DFT results

According to r²SCAN, sphalerite-type cadmium selenide has a mean atomic volume of 29 A^3/atom. As measured, CdSe (P63mc) has a volume of 28.05 Å³/atom (diffraction). According to EAM (force field), tetrataenite (FeNi) has a mean atomic volume of 11 A^3/atom. Measurements on it find a volume of 11.49 Å³/atom (diffraction). According to DFT-LDA, SnGe4Si7 (Cm) (+2.25% uniaxial strain along [010], other dimensions held) has an average electron effective mass of 0.29 m0. According to PBE+D3, rhombohedral antimony ((0001) biaxial strain, ε = +2%) (remark: without LO-TO splitting) has a highest optical phonon frequency at Γ of 138 1/cm. When unstrained Sb (R-3m) is measured, the highest zone-centre phonon is 155.8 cm⁻¹ (single crystal, 7 K, femtosecond pump-probe reflectivity). According to MACE-MPA-0 (machine-learned potential), NiPdRu₂Si₂ (P6̄m2, #187) has an elastic constant C44 of 76.93 GPa and a Voigt-Reuss-Hill Poisson ratio ν_VRH of 0.427. According to GGA-PBE, GePb₃ (P4̄m2, #115) (at 3 GPa) has a mean atomic volume of 35 A^3/atom. At the PET-OMat-S+D3(BJ) (machine-learned potential) level, Cd₂AsBr (R3m, #160) (remark: without LO-TO splitting) shows a highest optical phonon frequency at Γ of 212 1/cm. According to GGA-PBE, ZnMg₂O₃ (P3̄m1, #164) has a mean atomic volume of 10 A^3/atom. According to GGA-PBEsol, Ni₅CoFeMn (Pmm2, #25) (+1% biaxial (001) strain at constant perpendicular cell length) has a N(E) within ~0.2 eV of E_F of 0.821 states/eV per atom, a spin polarization around the Fermi energy of -18.64 %, a largest atomic spin magnetic moment of 3.159 μB, an E_strain of 2.786 meV/atom and a half-trace of the in-plane stress tensor (compression negative) of 4.303 GPa. At the PBE+D3(BJ) level, TeSe (P3₂21, #154) ((0001) biaxial strain, ε = -0.8%) shows a mean atomic volume of 28 A^3/atom. According to GGA-PBE, Ga₂CaAs₂ (R3̄m, #166) (uniaxially strained by +2% along [112̄0]) has a lowest zone-center optical phonon frequency (negative if imaginary) of 69.39 1/cm. At the r²SCAN level, InFeO₃ (R32, #155) shows a net spin moment of 0.0 μ_B/atom.